First-principles data

- BaO₆SnSrTi in I4̄: revPBE (remark: doubtful: the cell and its end members may not have kept one structure) E_mix (ref. Sr₂TiSnO₆ and Ba₂TiSnO₆, both I4/m) 8.924 meV/atom
- Ge₂SSe in P2₁/m, two-dimensional crystal, number of layers: 2: rev-vdW-DF2 electron affinity 3.67 eV
- Ga2AlAs3 in Imm2, (100) surface, 10.2 Å film: RPBE (remark: doubtful: it includes the strain energy of another functional's geometry) surface energy per unit area 0.51 J m⁻²
- graphite (C) in P63/mmc, sheet, 3 layers: revTPSS (remark: doubtful) work function 4.21 eV [expt.: C (graphene, P63/mmc): work function 4.34 eV (monolayer, film)]
- GeO₄Sn(010) surface in Cmmm, 9.8 Å slab: DFT (PBEsol) ionization energy 7.19 eV
- A15 Mo3Ga in Pm-3n, Zn substituting for Ga, 1 in 8: WC (remark: doubtful: it includes the strain energy of another functional's geometry) substitutional energy 0.56 eV
- AlAs₃Ga₃Sb in R3m: DFT (PBEsol) aggregate compressional wave velocity VP 4.821 km s⁻¹, transverse wave speed cT in a polycrystalline solid 2.771 km s⁻¹, elastic Debye temperature θD 316.8 K
- Cu₂Ge₂Sr(100) surface in I4/mmm, 6.3 Å slab: DFT (PBE) calculated bandgap 0.00 eV